DFT results

Calculations on Mg2Cd2ZnTe5 [R3m, #160] with HSE12 yield a calculated Eg of 2.3 eV. With LDA+U, we obtain for Ba2CuNiO4 [C2/m] (-3% biaxial strain in the (001) plane, other dimensions held) a maximum spin magnetic moment on a single atom of 0.573 μB. Calculations on Sb2N2TeSe [P-1, #2] with PBEsol+D3(BJ) (remark: doubtful: it includes the strain energy of another functional's geometry) yield an alloy formation enthalpy from the P21/c parent compounds SbNTe and SbNSe of 3.112 meV/atom. With r2SCAN+SOC, we obtain for CaPtPb2O6 [Cmmm, #65] (at 2.5 GPa) a mean atomic volume of 14 A^3/atom. Calculations on Cs2ZnGeCl6 [Fm-3m, #225] with PET-OMAD-S (machine-learned potential) yield a mean atomic volume of 26 A^3/atom. With PET-OMat-S (machine-learned potential), we obtain for Hf2Zr3Ga [P4/mmm, #123] a mean atomic volume of 22 A^3/atom. With PBEsol, we obtain for Al2PSb [R3m, #160] (-4.5% biaxial strain in the (10-10) plane) a lowest zone-center optical phonon frequency (negative if imaginary) of 49.11 cm⁻¹, a Tr(κL)/3 at room temperature of 21.40 W/(m K), a basal-plane (⊥ c) lattice thermal conductivity at room temperature of 23.83 W/(m K), a c-axis κ_lat at room temperature of 16.53 W/(m K) and a lattice thermal conductivity (κxx + κyy + κzz)/3 at room temperature with one isotope per element of 21.60 W/(m K). Calculations on PbGe2Te3 [Cm, #8] with HSE12 (remark: doubtful) yield a hole conductivity effective mass (directional harmonic mean) of 0.108 m_e. With r2SCAN, we obtain for L10 VIr a mean atomic volume of 14 A^3/atom. In the lab, it shows a volume of 13.79 Å³/atom (diffraction). Calculations on chalcopyrite-type BeSiP2 with DD-PBE0+SOC yield a calculated Eg of 1.8 eV. With PBEsol+D4, we obtain for MgS [F-43m] an average electronic part of the relative permittivity of 4.149, a n∞ (orientational average) of 2.037 and a linear birefringence (e-ray index minus o-ray index) of 0.000. As measured, MgS (Fm-3m) has a refractive index of 2.268 (at 589 nm, 298 K). As measured, MgS (rock-salt, Fm-3m) has an electronic permittivity of 5.11. Calculations on Zr2CuAs4 [P-4m2, #115] with PET-OMat-S (machine-learned potential) yield a lowest zone-center optical phonon frequency (negative if imaginary) of 77.68 cm⁻¹. Calculations on ScAgIn2 [Fm-3m, #225] with SevenNet-l3i5 (machine-learned potential) yield a mean atomic volume of 22 A^3/atom. With TM, we obtain for Ba2CdH6 [P-3m1, #164] a calculated direct band gap of 1.793 eV. Calculations on Hf5Au [Cmmm, #65] with PBEsol yield a heat of formation of -0.1 eV/atom. Calculations on AuNO2F6 [P2/m] with SevenNet-0+D3(BJ) (machine-learned potential) yield a mean atomic volume of 15 A^3/atom. With HISS, we obtain for SrCaIr4Ge4 [Cmmm, #65] a lowest zone-center optical phonon frequency (negative if imaginary) of 85.40 cm⁻¹. With LDA, we obtain for Mg2Zn3S2Te3 [Imm2, #44] a hole conductivity effective mass (directional harmonic mean) of 0.441 m_e. With HISS, we obtain for Hf2S3Se [C2/m, #12] a calculated direct band gap of 1.972 eV. Calculations on Zr2ZnAl [Pmmm, #47] with r2SCAN yield a lattice parameter a of 3.035 Å, a lattice parameter b of 4.016 Å, a c lattice constant of 6.165 Å, a density of 6.074 g/cc and a nearest-neighbor distance averaged over all atoms of 2.947 Å. Calculations on half-Heusler VCoSb (at 2.5 GPa) with PBEsol+DMFT yield a largest persistent d-electron local moment in the paramagnet of 1.121 μB, a largest instantaneous d-shell moment m_inst of 2.171 μB and a quasiparticle mass renormalization of 1.891. With r2SCAN, we obtain for MgCd3O4 [I4/mmm] a density of 7.140 g/cc, a nearest-neighbor distance averaged over all atoms of 2.227 Å, a lattice parameter a of 4.609 Å, a c lattice constant of 9.320 Å and a Cd-site bond length averaged over the 6 nearest neighbours of 2.345 Å. Calculations on Ba2ScTaO6 [P4/mmm, #123] with MACE-MPA-0 (machine-learned potential) yield a lowest zone-center optical phonon frequency (negative if imaginary) of -49.50 cm⁻¹. With r2SCAN, we obtain for BiNbO4 (bismuth niobate) [I4_1/a, #88] an average electronic part of the relative permittivity of 5.825, a n∞ (orientational average) of 2.413 and a linear birefringence (e-ray index minus o-ray index) of -0.129.